First-principles data

ordered In₀.₅Ga₀.₅Se (space group P3̄m1); PBE+D3(BJ); a-axis length 3.891 Å; c 16.38 Å; density 5.296 g/cm3; average nearest-neighbor distance 2.570 Å; mean interlayer distance 8.189 Å
NTi, Hf_Ti, substituted fraction x = 1/16; PBE; a-axis length 4.272 Å; average bond length at the dopant site (6 nearest neighbors) 2.169 Å; ΔV/V (per-atom volumes) 1.651 %
Sr2CN2Cl2 (space group C2/m); PBEsol; a-axis length 9.606 Å; lattice parameter b 4.231 Å; c 7.190 Å; density 3.286 g/cm3; average nearest-neighbor distance 2.122 Å; β angle of the conventional unit cell 98.22 deg [expt.: a = 9.623, b = 4.251, c = 7.25 Å (single crystal, single-crystal structure determination, on the paper's own axes)]
AlCuTi (space group P3m1); PBE; a-axis length 2.779 Å; c 6.745 Å; density 5.096 g/cm3; average nearest-neighbor distance 2.695 Å; closest atom–atom distance 2.657 Å
GaAl4N5 (space group R3m), O substituting for N (site 2 of 5), 20% O; PBE; a-axis length 3.154 Å; c 38.53 Å; average bond length at the dopant site (4 nearest neighbors) 1.953 Å; ΔV/V (per-atom volumes) 1.753 %
W2Mo2S3Se5 (space group P3m1); PBE+D3(BJ); a-axis length 3.228 Å; c 24.96 Å
GeO₆Sn₂Zn (space group R3); PBEsol; a-axis length 5.427 Å; c 14.14 Å; density 6.511 g/cm3; average nearest-neighbor distance 2.071 Å; average distance d_avg from Sn to the 6 nearest atoms 2.091 Å
GeMoSi (space group I4mm), As_Ge, substituted fraction x = 1/9; PBE; a-axis length 3.278 Å; c 8.102 Å; average bond length at the dopant site (10 nearest neighbors) 2.698 Å; ΔV/V (per-atom volumes) 0.280 %